| formula | symmetry | observed | functional | result |
|---|---|---|---|---|
| tetragonal Al11 Se16 | P-4m2, #115 | - | r2SCAN | net moment 0.00 μB per atom |
| W2B | I4/mcm | volume = 12.26 Å³/atom (diffraction) | r2SCAN | volume 12.2 Å³ per atom |